Sc3Al2N5 (R-3m), +2% biaxial strain in the (0001) plane / r2SCAN (remark: without LO-TO splitting) / highest phonon wavenumber at q = 0 (without LO–TO splitting): 728 cm-1
alpha-GeSe (Pnma), -1.5% biaxial strain in the (001) plane, other dimensions held / rVV10 (remark: without LO-TO splitting) / highest phonon wavenumber at q = 0 (without LO–TO splitting): 212 cm-1; vs experiment: unstrained GeSe (gamma, hexagonal layered, P63mc): highest zone-centre phonon = 269 cm⁻¹ (Raman spectroscopy)
K2NaInF6 (I4/m), on the lattice of Rb2NaInF6 / SevenNet-l3i5 (machine-learned potential) (remark: without LO-TO splitting) / highest phonon wavenumber at q = 0 (without LO–TO splitting): 453 cm-1
hexagonal SrCuSn (P6_3/mmc) / PET-OMAD-S (machine-learned potential) (remark: without LO-TO splitting) / highest phonon wavenumber at q = 0 (without LO–TO splitting): 193 cm-1